1. lanthanum protactinium nitride LaPa15N16 (space group Im-3m, #229): r2SCAN meta-GGA ΔHf -1.77 eV per atom
2. Ba4CaCu2O6(CO3) (space group Amm2): r²SCAN+U+rVV10 ΔHf -2.38 eV per atom
3. C6H4SBr2 (space group P21/c, #14): r²SCAN+rVV10 total magnetic moment per atom 0.00 μB per atom
4. Ca2InN (space group Cmcm): DFT (PBEsol) total magnetic moment per atom 0.00 μB per atom
5. ZrCoGa5 (space group P4/mmm), (102) surface, no spin: r²SCAN+rVV10 work function φ 4.43 eV
6. Be15SnTe8S8 (space group C2, #5): r²SCANh ΔHf -0.71 eV per atom
7. B33 ZrPt: r²SCAN+rVV10 modulus of elasticity in shear 61 GPa, elastic modulus 165 GPa
8. WRu3 intermetallic (space group P-6m2, #187), (0001) facet: r2SCAN meta-GGA surface formation energy 2.43 J m-2
9. rubidium aluminum oxide RbAlO2 (space group Fd-3m, #227): DD-r²SCANH with spin-orbit coupling calculated bandgap energy 7.44 eV
10. langasite-type La3Ga5SnO14: HSE06 hybrid DFT calculated minimum direct band gap 5.31 eV [measured: band gap = 4.6 eV (langasite family)]
11. Al2SbP (space group P-4m2): r2SCAN meta-GGA ε_elec from r2SCAN 8.93
12. CdZn4S5 (space group P3m1): HSE06 hybrid DFT ΔHf -0.91 eV per atom
13. titanium telluride Ti5Te4 (space group I4/m, #87): r²SCAN+rVV10 maximum atomic magnetic moment μ_max 1.07 μ_B, magnetization 0.00 T, modulus of the electron spin polarization P(EF) 0.00 %, magnetic energy difference ΔE = E_other − EFM (lowest-energy other order) -27 meV per magnetic atom
14. Bi2Si2O7 (space group C2/m, #12), F in an interstitial position: the study of a defect (r²SCAN, against HSE06's band edges, with one trapped carrier's self-interaction removed) formation energy of the defect with the Fermi level at mid-gap, under growth conditions that favour it 0.09 eV, energy to form the interstitial from its elemental reservoir at a mid-gap Fermi level -2.80 eV
15. RbBa7W8O32 (space group P1): B3LYP theoretical density 5.91 g cm⁻³, energy above the lowest-energy combination of other phases 39 meV atom⁻¹
16. copper nickel oxide CuNi3O6 (space group Cmmm, #65), neutral vacant O site: r²SCAN with the RPA's correction formation energy of a neutral O vacancy including the random phase approximation correction 1.21 eV
17. Sc2O2S (space group P63/mmc, #194): r2SCAN meta-GGA calculated bandgap energy 2.36 eV
18. TaAu8 intermetallic (space group I4/mmm, #139): r2SCAN meta-GGA ΔHf 0.04 eV per atom
19. hafnium nickel germanide Hf3NiGe3 (space group C2/m, #12), (20-1) facet: the study of adsorption in BEEF-vdW (on RPBE's structures) BEEF-vdW uncertainty in the adsorption energy of CO 0.11 eV
20. Gd24Ga7AlO48 (space group Cm): r2SCAN meta-GGA theoretical density 7.59 g cm⁻³, energy above the lowest-energy combination of other phases 2 meV atom⁻¹, cohesive energy per atom 6.59 eV per atom
21. Mg3Ga2Ge3 (space group Pnma), (011) surface: r2SCAN meta-GGA surface formation energy 0.67 J m-2
22. rhombohedral Bi2Te3 (space group R-3m, #166): optB86b-vdW atomic volume 34.7 Å³/atom [measured: volume = 33.87 Å³/atom (diffraction)]
23. thallium nickel sulfide Tl2Ni3S4 (space group Fmmm, #69), elements: metals: r2SCAN meta-GGA lowest E_f (antisite pair) 3.01 eV
24. Ca2Si5N8 (space group Cc): r²SCAN's bands and phonons, by Fröhlich's formula Fröhlich α (electron or hole, whichever is larger) with r2SCAN phonons 4.3
25. WMo3Sb4O4F36 (space group P1): r²SCAN+rVV10 modulus of elasticity in shear 10 GPa, elastic modulus 25 GPa
26. barium molybdenum nitride Ba3MoN4 (space group Pbca, #61): r2SCAN meta-GGA ΔHf -1.08 eV per atom
27. terbium zinc sulfide Tb5ZnS4 (space group I4/m, #87), (310) facet: RPBE (remark: on (310), next to Tb and Zn) dissociation barrier of adsorbed N2 (RPBE) 0.50 eV
28. BaCu4As2 (space group R-3m), (10-14) surface: r2SCAN meta-GGA surface formation energy 0.66 J m-2
29. Sr5In2Bi6 intermetallic (space group Pbam, #55): r²SCAN+rVV10 atomic volume 35.4 Å³/atom
30. barium lanthanum gallium oxide Ba6La2Ga4O15 (space group Cc, #9): r2SCAN meta-GGA (remark: without LO-TO splitting) maximum zone-center phonon frequency (no LO-TO splitting) 707 1/cm
31. chalcopyrite CuBSe2 (space group I-42d): r2SCAN meta-GGA donor level depth EC − ED (hydrogenic model) 63.5 meV, hydrogenic donor radius 11.4 Å, total (electronic + ionic) dielectric constant ε0 for screening of a point charge 9.9
32. niobium boride Nb2B (space group I4/mcm, #140), (001) facet: r2SCAN meta-GGA surface formation energy 2.71 J m-2